Simulation summary

LDA gives rhombohedral RbYS2 in R-3m, no. 166 an atomic volume of 25.4 Å³/atom. When it is measured, the volume is 26.95 Å³/atom (302 K, diffraction).
r2SCAN predicts that monoclinic nickel tungsten oxide in P2/c, no. 13 (under 2 GPa pressure) has an electron effective mass m* of 1.01 m_0.
HSE06 predicts that monoclinic Sc6O3N2 in C2/m, no. 12 has an enthalpy of formation of -2.46 eV atom⁻¹.
PBEsol gives triclinic Rb2Sb2TeSe3 in P1, no. 1 a computed band-gap energy of 1.17 eV.
EAM (force field) gives Ti5Pd2 in I4/mmm (remark: doubtful: it relaxed to a cell whose proportions differ from the given one's by over 8%) a Voigt–Reuss–Hill shear modulus of 29.72 GPa, a Hill Young's modulus E_H of 82.61 GPa, a C11 of 130.8 GPa, a C12 of 124.2 GPa, a C13 of 120.8 GPa and a C33 of 133.3 GPa.
GW (G0W0@HSE06) predicts that tetragonal SiH8 in I-4m2, no. 119 (under 1 GPa pressure) has a computed minimum direct band gap of 11.18 eV.
HISS gives tetragonal Pd5Ag2Te in I4mm, no. 107 (uniaxially strained by +2.4% along [001]) an atomic volume of 16.6 Å³/atom.
PET-OMat-S (machine-learned potential) gives monoclinic ReW3S4Te4 in Pm, no. 6 (remark: doubtful: it includes the strain energy of another functional's geometry) an enthalpy of formation of -0.32 eV atom⁻¹.
PBEsol gives orthorhombic CoRhAg14 in Cmmm, no. 65 an enthalpy of formation of 0.14 eV atom⁻¹.
DSH predicts that C7H3F2N in P21/m (at 1 GPa) has a computed band-gap energy of 6.09 eV.
PET-MAD-S 1.6 (machine-learned potential) predicts that tetragonal Sc3IrRhPb in I4/mmm, no. 139 has a bulk modulus B of 89 GPa.
r2SCAN+D3(BJ) predicts that triclinic C11H12FIN4O3 in P1, no. 1 has a hole effective mass m_h* harmonically averaged over directions of 2.422 m_0.
PET-OMat-S (machine-learned potential) predicts that MgGa2Se3Te in C2 has a shear sound speed (polycrystalline) of 2.008 km s⁻¹ and a θ_D from elastic constants of 218.3 K.
LDA predicts that orthorhombic Co6RhNi in Pmm2, no. 25 has a total magnetic moment per atom of 1.34 Bohr magnetons per atom.
r2SCAN predicts that rhombohedral ScZrP2 in R-3m, no. 166 has a lattice parameter a of 3.741 Å, a cell parameter along the c axis of 18.42 Å, a ρ of 4.420 g/cm3 and an average nearest-neighbor distance of 2.649 Å.
r2SCAN+rVV10 gives monoclinic stannous selenide in P2_1/m, no. 11 an atomic volume of 26.8 Å³/atom. Experiment gives SnSe (Fm-3m) a volume of 27.27 Å³/atom (diffraction).